Simulation summary

Q: What does DFT-r2SCAN give for InAlSbAs (space group P3m1)?
A: The density ρ is 4.869 g/cm³, the nearest-neighbor distance averaged over all atoms is 2.604 Å, the unit cell dimension a is 4.316 Å, the lattice constant c is 21.47 Å and the Sb-site bond length averaged over the 4 nearest neighbours is 2.732 Å.

Task: estimate the DFT-r2SCAN result for Cd3S2Se (space group No. 146).
Answer: density ρ 5.002 g/cm³, nearest-neighbor distance averaged over all atoms 2.565 Å, unit cell dimension a 7.317 Å, lattice constant c 20.64 Å and Cd-site bond length averaged over the 4 nearest neighbours 2.586 Å

Q: What does DFT-PBEsol give for KLaHf2O6 (space group No. 121)?
A: The density ρ is 7.841 g/cm³, the nearest-neighbor distance averaged over all atoms is 2.173 Å, the unit cell dimension a is 5.676 Å, the lattice constant c is 8.296 Å and the Hf-site bond length averaged over the 6 nearest neighbours is 2.071 Å.

Q: What does DFT-PBE give for MgC6 (space group No. 191)?
A: The density ρ is 1.295 g/cm³, the nearest-neighbor distance averaged over all atoms is 1.814 Å, the unit cell dimension a is 4.267 Å, the lattice constant c is 7.833 Å and the Mg-site bond length averaged over the 18 nearest neighbours is 4.200 Å.

Task: estimate the DFT-PBEsol result for Ga2AlP2N (space group No. 156).
Answer: density ρ 3.932 g/cm³, nearest-neighbor distance averaged over all atoms 2.134 Å, unit cell dimension a 3.642 Å, lattice constant c 8.912 Å and N-site bond length averaged over the 4 nearest neighbours 2.099 Å

Task: estimate the DFT-PBE result for La5Sb3 (space group No. 193).
Answer: density ρ 6.663 g/cm³, nearest-neighbor distance averaged over all atoms 3.261 Å, unit cell dimension a 9.561 Å, lattice constant c 6.673 Å and Sb-site bond length averaged over the 11 nearest neighbours 3.517 Å
As measured, it has a = 9.42, c = 6.62 Å (D8_8).

Task: estimate the PBE+D3(BJ) result for 1T-TaSe2 (space group P-3m1).
Answer: density ρ 8.938 g/cm³, nearest-neighbor distance averaged over all atoms 2.594 Å, unit cell dimension a 3.439 Å, lattice constant c 6.147 Å and min. NN distance for Ta 2.594 Å
Experiment gives it a density of 8.569 g/cm³ (1T) and a = 3.477, c = 6.272 Å (1T).

Q: What does DFT-PBEsol give for GeZr2O6 (space group C2)?
A: The density ρ is 3.786 g/cm³, the nearest-neighbor distance averaged over all atoms is 1.834 Å, the unit cell dimension a is 9.435 Å, the b is 6.165 Å, the lattice constant c is 5.550 Å and the conventional-cell β is 107.5 °.

Task: estimate the DFT-PBE result for HYO2 (space group No. 31).
Answer: density ρ 4.298 g/cm³, nearest-neighbor distance averaged over all atoms 1.487 Å, unit cell dimension a 3.510 Å, b 4.882 Å, lattice constant c 5.497 Å and Y-site bond length averaged over the 6 nearest neighbours 2.311 Å

Task: estimate the DFT-PBE result for PtZn2 (space group No. 225).
Answer: density ρ 10.14 g/cm³, nearest-neighbor distance averaged over all atoms 2.588 Å, unit cell dimension a 5.977 Å and Zn-site bond length averaged over the 4 nearest neighbours 2.588 Å

Q: What does DFT-PBE give for TiNbO4 (space group P21/c)?
A: The density ρ is 5.448 g/cm³, the nearest-neighbor distance averaged over all atoms is 2.033 Å, the unit cell dimension a is 4.993 Å, the b is 5.006 Å, the lattice constant c is 4.995 Å and the conventional-cell β is 90.05 °.

Task: estimate the DFT-PBE result for ZnGeN2 (space group P21/c).
Answer: density ρ 5.553 g/cm³, nearest-neighbor distance averaged over all atoms 1.916 Å, unit cell dimension a 5.555 Å, b 6.457 Å, lattice constant c 5.538 Å and conventional-cell β 91.22 °

Task: estimate the DFT-PBEsol result for AuSbSe2 (space group P3m1).
Answer: density ρ 6.950 g/cm³, nearest-neighbor distance averaged over all atoms 2.580 Å, unit cell dimension a 4.635 Å, lattice constant c 6.120 Å and Se-site bond length averaged over the 4 nearest neighbours 2.684 Å

Q: What does DFT-PBEsol give for MgSc2S4 (space group Fd-3m)?
A: The density ρ is 2.716 g/cm³, the nearest-neighbor distance averaged over all atoms is 2.474 Å, the unit cell dimension a is 10.58 Å and the Sc-site bond length averaged over the 6 nearest neighbours is 2.565 Å.
As measured, it has a = 10.63 Å (spinel).

Task: estimate the DFT (LDA) result for InV2CoH6 (space group No. 38).
Answer: density ρ 6.383 g/cm³, nearest-neighbor distance averaged over all atoms 1.695 Å, unit cell dimension a 4.466 Å, b 3.168 Å, lattice constant c 10.36 Å and In-site bond length averaged over the 7 nearest neighbours 2.325 Å

Q: What does DFT-PBE give for Zr2Ni2GeSi3 (space group No. 6)?
A: The density ρ is 6.069 g/cm³, the nearest-neighbor distance averaged over all atoms is 2.468 Å, the unit cell dimension a is 6.076 Å, the b is 3.005 Å, the lattice constant c is 6.846 Å and the conventional-cell β is 90.65 °.

Task: estimate the DFT-PBEsol result for Ba2HfO4 (space group No. 139) (remark: doubtful).
Answer: density ρ 7.441 g/cm³

Task: estimate the DFT-PBE result for PbSb2P2I2 (space group No. 160).
Answer: density ρ 6.217 g/cm³, nearest-neighbor distance averaged over all atoms 2.936 Å, unit cell dimension a 3.975 Å, lattice constant c 44.88 Å and Pb-site bond length averaged over the 3 nearest neighbours 2.780 Å

Q: What does r²SCAN+D3(BJ) give for TaSSe (space group No. 160)?
A: The density ρ is 7.815 g/cm³, the nearest-neighbor distance averaged over all atoms is 2.508 Å, the unit cell dimension a is 3.385 Å, the lattice constant c is 18.75 Å and the Ta-site bond length averaged over the 6 nearest neighbours is 2.530 Å.

Task: estimate the DFT-PBEsol result for MoCd3 (space group Pm-3m).
Answer: density ρ 9.943 g/cm³, nearest-neighbor distance averaged over all atoms 2.946 Å, unit cell dimension a 4.167 Å and Mo-site bond length averaged over the 12 nearest neighbours 2.946 Å

Task: estimate the DFT-PBE result for Ba2Si (space group No. 62).
Answer: density ρ 4.281 g/cm³, nearest-neighbor distance averaged over all atoms 3.348 Å, unit cell dimension a 8.520 Å, b 5.419 Å, lattice constant c 10.17 Å and Si-site bond length averaged over the 9 nearest neighbours 3.590 Å
When it is measured, a = 8.43, b = 5.4, c = 9.88 Å (diffraction, on the paper's own axes).

Q: What does DFT-PBE give for Pb3Cd2S4Se (space group No. 160)?
A: The density ρ is 6.999 g/cm³, the nearest-neighbor distance averaged over all atoms is 2.877 Å, the unit cell dimension a is 4.137 Å, the lattice constant c is 50.60 Å and the Cd-site bond length averaged over the 6 nearest neighbours is 2.819 Å.

Q: What does DFT-PBEsol give for IrV2NbO8 (space group No. 65)?
A: The density ρ is 6.878 g/cm³, the nearest-neighbor distance averaged over all atoms is 1.921 Å, the unit cell dimension a is 6.575 Å, the b is 6.675 Å, the lattice constant c is 5.666 Å and the Ir-site bond length averaged over the 6 nearest neighbours is 2.011 Å.

Task: estimate the DFT-PBE result for NiPdCu2In2 (space group P-6m2).
Answer: density ρ 9.150 g/cm³, nearest-neighbor distance averaged over all atoms 2.602 Å, unit cell dimension a 4.505 Å, lattice constant c 5.387 Å and Pd-site bond length averaged over the 11 nearest neighbours 2.808 Å